Formula  Space group  Functional  Static permittivity  lab value
Ta₇Cu₃O₁₉  P6₃/m  r²SCANh  48.7  -
monoclinic WMgO₄  -  r²SCAN+U  13.3  static permittivity 18 (298 K, eps22 component, 5-500 kHz)
Bi3NbO7  P21  HSE06 hybrid DFT  41.0  Bi3NbO7 (cubic fluorite, Fm-3m): static permittivity 100
ScAsO₄  Cmcm  r2SCAN meta-GGA  11.6  -
α-quartz GeO₂  -  B3LYP  5.6  GeO2 (P42/mnm): static permittivity 14.5 (single crystal, in the basal plane, infrared reflectance)
V₃Ta₃Ti₂O₁₆  P1  r²SCAN, with HSE06's ε∞  63.1  -
WLiSbO₆  R3  r2SCAN meta-GGA  24.6  -
LiAlO2  Ia-3d  r2SCAN meta-GGA  4.7  -
ReO3-type HfCaF₆  -  r2SCAN meta-GGA  5.2  -
VBi₂Te₄  R-3m  r²SCAN+rVV10, with PBEsol+U's ε∞  65.2  -
Mg2Hf3O8  P4332  r²SCAN0  10.4  -
ordered Na₃Sr₀.₅Ca₀.₅Fe₂P₃O₁₂  R-3  r²SCAN+U, with HSE06's ε∞  11.1  -
K3TaSeS3  R3m  r²SCAN+rVV10  7.5  -
Ga3AsP3H3  Cmc21  HSEsol  9.2  -
Ti₄Hg₃CaO₁₂  R3  r²SCANh  174.5  -
Zr₃Pb₄GeO₁₂  R3m  HSE06 hybrid DFT  82.8  -
Sr2Nb2O7  Ima2  r2SCAN meta-GGA  61.7  Sr2Nb2O7 (Cmc21): static permittivity 48 (at 10 kHz)
VRhCa₂O₆  P2₁/c  r²SCAN+U  61.8  -
ordered MgGa₀.₅Al₁.₅C₂  P-3m1  HSE06 hybrid DFT  22.1  -
SrCuBSe3  P63/m  HSE06 hybrid DFT  7.5  -
GeNb₂O₆  Cc  r²SCANh  35.7  -
WMoS8  P1  r²SCAN+rVV10  7.8  -
W3Mo3S20  Pm  r²SCAN+rVV10  8.2  -
AgHg4Br5  Imm2  r²SCANh  28.7  -
pyrochlore Ti₂Gd₂O₇  -  r²SCAN, with HSE06's ε∞  325.2  -
LiMgScWN4  Pc  r2SCAN meta-GGA  13.1  -
Ti₃Po₂O₁₀  P-1  HSE06 hybrid DFT  141.8  -
TiMgBi₂O₆  R3  HSE06 hybrid DFT  37.3  -
V₂Ca₂O₇  Ima2  r2SCAN meta-GGA  32.6  -
AuCs₂PO₄  C2/m  r2SCAN meta-GGA  6.6  -
BeSiP₂  Pca2₁  r2SCAN meta-GGA  9.9  -
ordered Ge₀.₆₂₅Si₀.₃₇₅S₂  P1  r²SCAN+rVV10  6.1  -